First-principles data

We ran PBEsol on NaNi<sub>2</sub> in #227 and found that its Poisson's ratio ν<sub>H</sub> in the Hill approximation is 0.257, its longitudinal sound speed in the polycrystalline material is 5.521 km/s, its shear sound speed (polycrystalline) is 3.157 km/s and its Debye temperature from elastic constants is 438.4 K.
We ran r²SCAN on cubic CsCdCl<sub>3</sub> and found that its Poisson's ratio ν<sub>H</sub> in the Hill approximation is 0.293, its longitudinal sound speed in the polycrystalline material is 3.829 km/s, its shear sound speed (polycrystalline) is 2.072 km/s and its Debye temperature from elastic constants is 223.6 K.
We ran PBE on KCdCl<sub>3</sub> in #221 and found that its Poisson's ratio ν<sub>H</sub> in the Hill approximation is 0.322, its longitudinal sound speed in the polycrystalline material is 4.021 km/s, its shear sound speed (polycrystalline) is 2.062 km/s and its Debye temperature from elastic constants is 224.3 K.
When PbSiO3 in Pm-3m (on the lattice of PbGeO3) is calculated with LDA, the Poisson's ratio ν<sub>H</sub> in the Hill approximation is 0.235.
When ThIr2 in Fd-3m is calculated with PBEsol, the Poisson's ratio ν<sub>H</sub> in the Hill approximation is 0.330, the longitudinal sound speed in the polycrystalline material is 4.286 km/s, the shear sound speed (polycrystalline) is 2.161 km/s and the Debye temperature from elastic constants is 273.2 K. Experiment gives ThIr2 (Fd-3m) a Debye temperature of 230 K (calorimetric, T³ term of the low-temperature heat capacity).
When GaP is calculated with PBE, the Poisson's ratio ν<sub>H</sub> in the Hill approximation is 0.225, the Vickers hardness (empirical model) is 7.746 GPa, the longitudinal sound speed in the polycrystalline material is 6.009 km/s, the shear sound speed (polycrystalline) is 3.578 km/s and the Debye temperature from elastic constants is 428.4 K. In the lab, GaP (F-43m) shows a Poisson's ratio of 0.31 (single crystal), a Knoop hardness of 9.45 GPa (25 g load, varies by ±1550 MPa with indenter orientation), a longitudinal speed of sound of 6.32 km/s (298 K), a transverse speed of sound of 3.75 km/s and a Debye temperature of 436 K (calorimetric, low-temperature limit).
We ran PBE+D3 on GaAs and found that its Poisson's ratio ν<sub>H</sub> in the Hill approximation is 0.238, its Vickers hardness (empirical model) is 6.147 GPa, its longitudinal sound speed in the polycrystalline material is 4.801 km/s, its shear sound speed (polycrystalline) is 2.813 km/s and its Debye temperature from elastic constants is 324.9 K. When it is measured, the Poisson's ratio is 0.25, the microindentation hardness is 721 kgf/mm² (zinc blende, 20 g load, PMT-3 microhardness tester), the longitudinal speed of sound is 5150 m/s, the transverse speed of sound is 3.35 km/s (300 K) and the Debye temperature is 344 K (cubic).
When RbAgF<sub>3</sub> in #221 (starting from the Pm-3m structure) is calculated with r²SCAN, the Poisson's ratio ν<sub>H</sub> in the Hill approximation is 0.358, the longitudinal sound speed in the polycrystalline material is 4.396 km/s, the shear sound speed (polycrystalline) is 2.068 km/s and the Debye temperature from elastic constants is 272.4 K.
We ran PBE on HfOS in #198 and found that its Poisson's ratio ν<sub>H</sub> in the Hill approximation is 0.321, its longitudinal sound speed in the polycrystalline material is 5.218 km/s, its shear sound speed (polycrystalline) is 2.678 km/s and its Debye temperature from elastic constants is 358.4 K.
When TiSi<sub>3</sub>Ge<sub>4</sub> in #215 is calculated with PBEsol, the Poisson's ratio ν<sub>H</sub> in the Hill approximation is 0.377, the longitudinal sound speed in the polycrystalline material is 5.053 km/s, the shear sound speed (polycrystalline) is 2.248 km/s and the Debye temperature from elastic constants is 267.8 K.
When AlSb (using the GaSb cell parameters) is calculated with PBE, the Poisson's ratio ν<sub>H</sub> in the Hill approximation is 0.259, the longitudinal sound speed in the polycrystalline material is 4.654 km/s, the shear sound speed (polycrystalline) is 2.655 km/s and the Debye temperature from elastic constants is 282.7 K. In the lab, unstrained AlSb (F-43m) shows a Poisson's ratio of 0.268 (isotropic average of measured elastic constants), a longitudinal speed of sound of 4.91 km/s, a transverse speed of sound of 2.84 km/s and a Debye temperature of 292 K.
When rock-salt SrTe in Fm-3m is calculated with r2SCAN+D3(BJ), the Poisson's ratio ν<sub>H</sub> in the Hill approximation is 0.236, the longitudinal sound speed in the polycrystalline material is 3.742 km/s, the shear sound speed (polycrystalline) is 2.198 km/s and the Debye temperature from elastic constants is 217.6 K.
When B2 CoAl in #221 is calculated with PBEsol (remark: doubtful), the Poisson's ratio ν<sub>H</sub> in the Hill approximation is 0.246 and the longitudinal sound speed in the polycrystalline material is 7.457 km/s.
When c-HfO<sub>2</sub> is calculated with PBEsol, the Poisson's ratio ν<sub>H</sub> in the Hill approximation is 0.308, the longitudinal sound speed in the polycrystalline material is 6.204 km/s, the shear sound speed (polycrystalline) is 3.265 km/s and the Debye temperature from elastic constants is 493.4 K. Experimentally, HfO2 (P21/c) has a Debye temperature of 484 K (polycrystal, from elastic constants, from sonic-resonance elastic moduli). Experimentally, HfO2 (phase not stated) has a Poisson's ratio of 0.2.
We ran PBEsol on B1 PbS and found that its Poisson's ratio ν<sub>H</sub> in the Hill approximation is 0.268, its longitudinal sound speed in the polycrystalline material is 3.659 km/s, its shear sound speed (polycrystalline) is 2.061 km/s and its Debye temperature from elastic constants is 231.5 K. Measurements on it find a Poisson's ratio of 0.28 (300 K, ultrasonic pulse-echo), a longitudinal speed of sound of 3450 m/s (300 K, ultrasonic pulse-echo), a transverse speed of sound of 1900 m/s (300 K, ultrasonic pulse-echo) and a Debye temperature of 227 K (cubic, single crystal).
We ran PBEsol on cubic perovskite CsCaF<sub>3</sub> in #221 and found that its Poisson's ratio ν<sub>H</sub> in the Hill approximation is 0.269, its longitudinal sound speed in the polycrystalline material is 4.713 km/s, its shear sound speed (polycrystalline) is 2.649 km/s and its Debye temperature from elastic constants is 333.7 K.
We ran PBEsol on Pt<sub>7</sub>Li in #225 (using the Pt<sub>7</sub>Cu cell parameters) and found that its Poisson's ratio ν<sub>H</sub> in the Hill approximation is 0.332, its longitudinal sound speed in the polycrystalline material is 4.378 km/s, its shear sound speed (polycrystalline) is 2.195 km/s and its Debye temperature from elastic constants is 299.7 K.
We ran PBE on GaSb in F-43m (on the lattice of InSb) (remark: doubtful) and found that its Poisson's ratio ν<sub>H</sub> in the Hill approximation is 0.029 and its longitudinal sound speed in the polycrystalline material is 3.035 km/s. Experiment gives unstrained GaSb (sphalerite, F-43m) a Poisson's ratio of 0.3.
When TiGe in F-43m (on the lattice of PbGe) is calculated with PBE (remark: doubtful), the Poisson's ratio ν<sub>H</sub> in the Hill approximation is 0.227.
We ran r2SCAN+rVV10 on NiZrF<sub>6</sub> in #225 and found that its Poisson's ratio ν<sub>H</sub> in the Hill approximation is 0.319, its longitudinal sound speed in the polycrystalline material is 6.580 km/s, its shear sound speed (polycrystalline) is 3.390 km/s and its Debye temperature from elastic constants is 449.9 K.
When ordered Rb<sub>0.5</sub>K<sub>0.5</sub>MgF<sub>3</sub> in #225 is calculated with PBE, the Poisson's ratio ν<sub>H</sub> in the Hill approximation is 0.236, the longitudinal sound speed in the polycrystalline material is 5.915 km/s, the shear sound speed (polycrystalline) is 3.478 km/s and the Debye temperature from elastic constants is 479.6 K.
When α-Sn in Fd-3m is calculated with SCAN, the Poisson's ratio ν<sub>H</sub> in the Hill approximation is 0.267, the Vickers hardness (empirical model) is 3.484 GPa, the longitudinal sound speed in the polycrystalline material is 3.604 km/s, the shear sound speed (polycrystalline) is 2.031 km/s and the Debye temperature from elastic constants is 205.2 K. Measurements on Sn (Fd-3m) find a Debye temperature of 210 K (gray, calorimetric, low-temperature limit). Measurements on Sn (I41/amd) find a Poisson's ratio of 0.36, a longitudinal speed of sound of 3.43 km/s and a transverse speed of sound of 1.67 km/s (293 K, isotropic solid). Measurements on Sn (body-centred tetragonal, I41/amd) find a Knoop hardness of 7 kgf/mm².
When B1 MgTe is calculated with PBEsol, the Poisson's ratio ν<sub>H</sub> in the Hill approximation is 0.229, the longitudinal sound speed in the polycrystalline material is 4.397 km/s, the shear sound speed (polycrystalline) is 2.606 km/s and the Debye temperature from elastic constants is 291.2 K.
When TiPtSi in F-43m is calculated with r²SCAN, the Poisson's ratio ν<sub>H</sub> in the Hill approximation is 0.311, the longitudinal sound speed in the polycrystalline material is 5.634 km/s, the shear sound speed (polycrystalline) is 2.950 km/s and the Debye temperature from elastic constants is 383.3 K.